Simulation summary

Ca2PtAu (space group P4/mmm); WC; mean Fermi velocity 6.775 10⁵ m/s
KAgAlGaS4 (space group I-4); HSE; calculated band gap 2.37 eV
tetragonal Si1 V1 Zr1 (space group P4/nmm); MACE-MPA-0 (machine-learned potential); volume 16.6 Å³ per atom [measured: volume = 16.41 Å³/atom (diffraction)]
trigonal As1 Bi1 O6 Sr1 (space group P312); HSE (remark: doubtful: it includes the strain energy of another functional's geometry); formation energy -1.54 eV per atom